DFT results

When α-MnO4S is calculated with PBE+U, the largest atomic spin magnetic moment is 4.670 Bohr magnetons. As measured, it has an ordered moment of 4.8 μB (for Mn, at 4.2 K, by neutron diffraction, on a polycrystal).
We ran DFT (LDA) on LaBi2FeO6 [R3] (at 5 GPa) and found that its largest atomic spin magnetic moment is 4.061 Bohr magnetons.
We ran MS2 on tetragonal La2Mn2O3Se2 [I4/mmm, No. 139] (uniaxial [100] strain of -3%) and found that its largest atomic spin magnetic moment is 4.267 Bohr magnetons. When unstrained La2Mn2O3Se2 (tetragonal layered, I4/mmm) is measured, the ordered moment is 4.5 μB (for Mn, neutron powder diffraction).
We ran hybrid DFT (HSE06) on HfCrN2 [P-6m2] and found that its largest atomic spin magnetic moment is 2.421 Bohr magnetons.
When InVP2Cl2 [Pm] is calculated with PBE+D3(BJ), the largest atomic spin magnetic moment is 1.749 Bohr magnetons.
When Ba4AlFeNb2O12 [Amm2] (+4.5% uniaxial strain along [010]) is calculated with DFT (PBE), the largest atomic spin magnetic moment is 3.901 Bohr magnetons, the strain energy E_s is 15.18 meV/atom and the tension-positive uniaxial stress is 7.636 GPa.
When CrN [I4/mmm] (+2.4% biaxial strain in the (001) plane) is calculated with DFT (r2SCAN), the largest atomic spin magnetic moment is 2.554 Bohr magnetons. As measured, unstrained CrN (phase not stated) has an ordered moment of 2.36 μB (for Cr, 4.2 K, low-temperature distorted phase, neutron diffraction).
We ran DFT (PBEsol) on hexagonal Cl3RbV [P6_3/mmc, No. 194] ((0001) biaxial strain, ε = +0.75%) and found that its largest atomic spin magnetic moment is 2.491 Bohr magnetons. Measurements on unstrained Cl3RbV (P63/mmc) find an ordered moment of 2.31 μB (for V, extrapolated to 0 K, by neutron scattering).